Simulation summary

compound, symmetry, case, theory, remark, highest Γ-point phonon frequency [1/cm], expt.
CaZn2Al2, P4/nmm, -, PET-OMat-S (machine-learned potential), without LO-TO splitting, 304, -
Cs2MoOF5, No. 107, -3.6% biaxial strain in the (001) plane, PET-OMat-S+D3(BJ) (machine-learned potential), without LO-TO splitting, 844, -
Li2BaSbP, No. 107, -, PET-OMat-S (machine-learned potential), without LO-TO splitting, 338, -
hafnium molybdate (HfMo2O8), No. 164, "-3.6% biaxial strain in the (0001) plane, other dimensions held", HSE06+D3, without LO-TO splitting, 1102, -
sodium copper oxide NaCuO, No. 139, -, GGA-PBEsol, without LO-TO splitting, 605, -
Ca2O2Cl3, No. 12, -1% uniaxial strain along [100], GGA-PBEsol, without LO-TO splitting, 1143, -
Nb3V2Cr, Cmmm, +3.6% biaxial strain in the (001) plane, r²SCAN, without LO-TO splitting, 254, -
iron lead silicide Fe3PbSi2, No. 187, -, HSE, without LO-TO splitting, 324, -
lead tin sulfide Pb3SnS4, No. 166, on the lattice of Pb3SnSe4, GGA-PBEsol, without LO-TO splitting, 207, -
AuGeAs2, No. 12, at 20 GPa, GGA-PBEsol, without LO-TO splitting, 246, -
ScCoH6, R-3m, -, GAM, without LO-TO splitting, 1873, -
magnesium yttrium silicide Mg2YSi2, No. 123, +0.8% biaxial strain in the (001) plane, HSEsol, without LO-TO splitting, 493, -
SrZn2N2, P-3m1, -, GGA-PBEsol, without LO-TO splitting, 459, -
In3Ga3Sb2P4, No. 8, -1.6% biaxial strain in the (001) plane, GGA-PBEsol, without LO-TO splitting, 348, -
Ag3SbO4, No. 218, +2% uniaxial strain along [110], GGA-PBEsol, without LO-TO splitting, 630, -
LaYSc2Au4Al4, No. 12, on the lattice of LaYSc2Au4Ga4, GGA-PBEsol, without LO-TO splitting, 343, -
In3BAsSb3, No. 6, -, MACE-MPA-0 (machine-learned potential), without LO-TO splitting, 423, -
wurtzite magnesium telluride, No. 186, +3% shear strain between [11-20] and [1-100], r²SCAN, without LO-TO splitting, 265, -
Mn-Fe-Co compound MnFe2Co3, No. 10, -, GGA-PBEsol, "doubtful: the cells may be in different spin or electronic states, so their differences needn't come from the stated change; without LO-TO splitting", 299, -
δ-AuSn, No. 194, -, SevenNet-l3i5 (machine-learned potential), without LO-TO splitting, 109, -
titanium dioxide (TiO2), No. 59, -, GGA-PBEsol, without LO-TO splitting, 697, "TiO2 (rutile, P42/mnm): highest zone-centre phonon = 826 cm⁻¹ (B2g, highest Raman-active mode)"
lead tin selenide Pb3SnSe4, No. 166, "-3% biaxial strain in the (0001) plane, other dimensions held", GGA-PBEsol, without LO-TO splitting, 170, -
ordered Ga0.4Al0.6As, No. 8, "-2.4% uniaxial strain along [100], other dimensions held", r²SCAN, without LO-TO splitting, 383, -
BaPdS2O6, No. 15, -, r²SCAN, without LO-TO splitting, 1013, -
potassium niobate (KNbO3), No. 38, -0.8% biaxial strain in the (010) plane, r²SCAN, without LO-TO splitting, 602, "unstrained KNbO3 (orthorhombic perovskite, Amm2): highest zone-centre phonon = 601 cm⁻¹ (ceramic, Raman)"
3R-tungsten disulfide, No. 160, -, rVV10, without LO-TO splitting, 412, "WS2 (P63/mmc): highest zone-centre phonon = 438 cm⁻¹ (at 300 K, by infrared reflectance, on a pressed pellet)"
wurtzite magnesium selenide, No. 186, -3% biaxial strain in the (10-10) plane, BLYP, without LO-TO splitting, 288, -
ilmenite-type zinc metasilicate, -, at 10 GPa, r2SCAN+D3(BJ), without LO-TO splitting, 838, -
cadmium zinc selenide Cd2ZnSe3, No. 44, -, r²SCAN, without LO-TO splitting, 209, -
Sr-Li-Zn compound SrLiZn, No. 129, -, GGA-PBEsol, without LO-TO splitting, 293, -
TiCo4Al3, I4/mmm, -, EAM (force field), without LO-TO splitting, 313, -
Ca2Os2Ge2C, C2/m, +1.2% shear strain between [010] and [001], PET-OMAD-S (machine-learned potential), without LO-TO splitting, 931, -